Computed values

crystal & space group & case & method & remark & calculated energy band gap [eV] & expt. \\
\hline
monoclinic SnTa₂ZrSe₈ & P2/m, No. 10 & +2% strain applied along the [010] axis & GGA-PBEsol & - & 0.00 & - \\
In4CuO7 & C2/m & on the lattice of Y4CuO7 & PBEsol+DMFT & - & 0.27 & - \\
orthorhombic Ir₂Nb & Cmcm, No. 63 & - & HISS & - & 0.00 & - \\
trigonal Al₆OsReU₄ & P-3m1, No. 164 & under uniaxial strain of +4.5% in the [0001] direction, other dimensions fixed & MS-B86bl & - & 0.00 & - \\
rhombohedral Pb₅Co₂ & R-3m, No. 166 & - & HSE & - & 0.00 & - \\
rhombohedral BiFeO & R-3m, No. 166 & - & GGA-PBEsol & doubtful: it relaxed to a cell whose proportions differ from the given one's by over 8% & 0.00 & - \\
tetragonal CaTiO3 & I4/mcm & +0.75% uniaxial strain along [110] & CAM-B3LYP & - & 6.87 & unstrained CaTiO3 (Pnma): band gap = 3.5 eV (powder) \\
orthorhombic Al₂InScN₄ & Cmmm, No. 65 & at 6 GPa & HLE17 & - & 2.56 & - \\
rhombohedral MgGaScO₄ & R3m, No. 160 & - & DFT-LDA & - & 3.22 & - \\
trigonal MnW₂Te₄Se₂ & P3m1, No. 156 & - & DFT-LDA & not the ground state & 0.00 & - \\
tetragonal Ag₅Ti₂ & I4/mmm, No. 139 & -1.5% strain applied along the [100] axis & GGA-PBEsol & - & 0.00 & - \\
monoclinic Al₄InBAs₆ & Cm, No. 8 & at the lattice parameters of InAl₄BP₆ & HSE & - & 1.03 & - \\
tetragonal Fe₅BGe₂ & I4/mcm, No. 140 & at the lattice parameters of Fe₅BSi₂ & r²SCAN & - & 0.00 & - \\
tetragonal Ga₅RuU & P4/mmm, No. 123 & [110]–[001] shear strain: +1.2% & HSE & not the ground state & 0.00 & - \\
triclinic C₂H₅N₁₁O₂ & P-1, No. 2 & at 1.5 GPa & r²SCAN+D3(BJ) & - & 2.07 & - \\
tetragonal RhCaP & P4₂/mmc, No. 131 & - & PBEsol+DMFT & - & 0.00 & - \\
tetragonal BiSn₃Cu₄Ba₂ & P-4m2, No. 115 & (100) plane strained biaxially by +2% & OFR2 & - & 0.00 & - \\
MgCd2Sn2O5 & Cm & - & HSE & - & 1.53 & - \\
rhombohedral Sn₄S₆SeTe & R3m, No. 160 & [11-20]–[0001] shear strain: +3.6% & PBE0 & - & 1.64 & - \\
Cs4ZnCdSb2H2 & Pm & +0.5% uniaxial strain along [001] & PBEsol0 & - & 2.51 & - \\
orthorhombic C₂N₂S₂Se & Pnma, No. 62 & - & r²SCAN+D3(BJ) & - & 2.36 & - \\
orthorhombic BiPd₄Hf₄Sb₃ & Fmm2, No. 42 & at the lattice parameters of Hf₄Ni₄BiSb₃ & HSE06+D3(BJ) & - & 0.00 & - \\
SrPdBr6 & R-3 & +2% uniaxial strain along [1-100] & DD-r²SCANH & - & 2.04 & - \\
trigonal Mo₃NbCN₃ & P3m1, No. 156 & (0001) plane strained biaxially by +2.4% & HSE & - & 0.00 & - \\
wurtzite GaP & P63mc & +2.25% shear strain between [1-100] and [11-20] & DD-r²SCANH & - & 2.03 & GaP (wurtzite, P63mc): band gap = 2.13 eV (nanostructure, 4 K) \\
orthorhombic In₈AuAg₃ & Ibam, No. 72 & - & HSE & - & 0.00 & - \\
hexagonal SnGa₅Ba₅ & P-6m2, No. 187 & (0001) plane strained biaxially by +1.2% & HSE & - & 0.00 & - \\
monoclinic Ti₂Mg₂SrO₇ & Cm, No. 8 & - & GGA-PBEsol & doubtful: it relaxed to a cell whose proportions differ from the given one's by over 8% & 2.16 & - \\
tetragonal Al₂Co₂Ir₂CuHf & P-4m2, No. 115 & (001) plane strained biaxially by +1.5% & vdW-DF3-opt2 & - & 0.00 & - \\
orthorhombic Ga₂FeCe & Cmcm, No. 63 & - & optB86b-vdW & - & 0.00 & - \\
SrCaTi2N4 & P4mm & - & HSE & - & 1.97 & - \\
Rh2CuAl4 & R-3m & - & PBEsol+DMFT & - & 0.00 & - \\